Computed values

YSiHBrF3 in P2/m, (001) surface
functional: DFT-r2SCAN
surface energy: 0.02 J/m2

dibismuth tetroxide (BiO₂) in No. 216
functional: DFT-HSE06
calculated band gap: 0.49 eV
experiment: BiO2 (C2/c): optical gap 2.0 eV (at an unstated temperature)

La₃Ni₂B₂N₃ in No. 139
functional: DFT-r2SCAN
volume: 14.1 Å³/atom
experiment: volume 14.30 Å³/atom (diffraction)

NaPb₂LaSnSe₅ in No. 8, (40-1) slab
functional: DFT-r2SCAN
surface energy: 0.30 J/m2

silver bismuth ditelluride (AgBiTe₂) in No. 160
functional: DFT-r2SCAN
volume: 33.5 Å³/atom
experiment: AgBiTe2 (P-3m1): volume 29.89 Å³/atom (diffraction)

ZnAl5 in P63/mmc
functional: DFT-r2SCAN
energy above competing phases: 17 meV/atom
cohesive energy: 3.22 eV/atom
states at Fermi level: 0.31 per eV per atom

YAlH₆ in No. 166, (11-20) slab
functional: r²SCAN+rVV10
surface energy: 0.52 J/m2

rhombohedral lanthanum aluminium oxide in No. 167
functional: DFT-r2SCAN
density: 6.51 g/cm³
energy above competing phases: -69 meV/atom
cohesive energy: 6.83 eV/atom
experiment: density 6.532 g/cm³ (perovskite, from unit-cell volume)

Zr3S2 in P63/mmc, (10-15) surface
functional: DFT-r2SCAN
work function: 3.46 eV

Na2MgGa3F12 in P-1
functional: DFT-r2SCAN
volume: 12.7 Å³/atom

Zn5Te4Se in P3m1
functional: r²SCAN with independent particles and HSE06's gap, at long wavelengths
long-wave birefringence by independent particles: 0.035
long-wave refractive index by independent particles: 2.66

Pt₃AgIn₆ in No. 164
functional: DFT-PBEsol
density: 11.34 g/cm³
energy above competing phases: 44 meV/atom
states at Fermi level: 0.30 per eV per atom

AgCdVO₄ in No. 62
functional: Boltzmann equation in the hybrid HSE06
share of the lattice thermal conductivity that is tunnelling between modes at 300 K by the Boltzmann equation in HSE06: 37.00 %
ratio of the lattice thermal conductivity in HSE06 at 300 K in the best direction to that in the worst: 1.3
lattice thermal conductivity in HSE06 at 300 K in the worst direction: 1.01 W/(m K)
mean width of the phonons, as a share of their frequency, in HSE06 at 300 K: 7.5 %
mean lattice thermal conductivity at 300 K by the Boltzmann equation in HSE06: 1.19 W/(m K)

zinc germanium dinitride (ZnGeN₂) in No. 26, temperature: 300, grain: 20
functional: Boltzmann equation in r²SCAN
mean lattice thermal conductivity at 300 K by the Boltzmann equation in r2SCAN: 72.37 W/(m K)
lattice thermal conductivity in its worst direction at 300 K by the Boltzmann equation in r2SCAN: 59.79 W/(m K)
ratio of the best direction's lattice thermal conductivity to the worst's at 300 K by the Boltzmann equation in r2SCAN: 1.41
mean width of the phonons, as a share of their frequency, at 300 K by the Boltzmann equation in r2SCAN: 0.59 %
share of the lattice thermal conductivity that is tunnelling between modes at 300 K by the Boltzmann equation in r2SCAN: 0.20 %
mean lattice thermal conductivity in r2SCAN at 300 K in grains of 20 nm: 9.4 W/(m K)

ZrCd₂ in No. 139, (107) slab
functional: DFT-PBEsol
surface energy: 1.28 J/m2

Cu₂B₂TeSe₃ in No. 4, (10-1) slab
functional: DFT-r2SCAN
remark: perhaps lowered by a distortion
surface energy: 0.36 J/m2

InGa₂N₃ in No. 36
functional: DFT-HSE06
volume: 12.6 Å³/atom

ordered Sn₀.₂Ge₀.₈Te in No. 160
functional: r²SCAN+rVV10
bulk modulus: 37 GPa

Ni₂Pd₃ in No. 83, element: Ni
functional: DFT-r2SCAN
mean screening shift of Ni 2p3/2: -1.20 eV

NbFeSb in F-43m, (110) surface, no spin
functional: DFT-r2SCAN
work function: 4.12 eV

Li₂CuPO₄ in No. 31, element: O, hole: whole
functional: r²SCAN, with a whole hole
first inflection of the O K edge with a whole hole: 534.7 eV
first peak of the O K edge with a whole hole: 537.0 eV
cross-section at the first peak of the O K edge with a whole hole: 1.772 Mb
tallest peak of the O K edge with a whole hole: 537.0 eV

cubic trilithium bismuthide, temperature: 300, bands: hse06, carriers: electrons, doping: 19
functional: phonons at Γ and the response to a field (r²SCAN+rVV10)
static permittivity, as AMSET was given it: 24.0
polar phonon's effective energy: 30 meV

Rb₂Zn₂P₂Cl in No. 139
functional: DFT-PBEsol
volume: 23.8 Å³/atom

BaIr2Sn2 in P4/nmm
functional: SCAN
density: 11.09 g/cm³
states at Fermi level: 0.50 per eV per atom